crystal	space group	expt.	functional	V/N [Å³/atom]
NiRu	P4/mmm, no. 123	-	SevenNet-l3i5 (machine-learned potential)	12.3
GeO16Si6Sn	C2/m, no. 12	-	SevenNet-l3i5 (machine-learned potential)	8.7
antifluorite Na2Se	Fm-3m	volume = 26.31 Å³/atom (diffraction)	DFT-r2SCAN	25.8
SSn	Pnma, no. 62	volume = 24.31 Å³/atom (diffraction)	PET-MAD-S 1.6 (machine-learned potential)	25.3
CuSe	P63/mmc, no. 194	-	DFT-PBEsol	17.0
ordered Mg0.5Zn0.5O	P-4m2, no. 115	-	rigid-ion Morse (force field)	11.9
Cu3Rh	Cmmm, no. 65	-	DFT-PBEsol	12.0
CSi7	P-43m, no. 215	-	Tersoff (force field)	17.0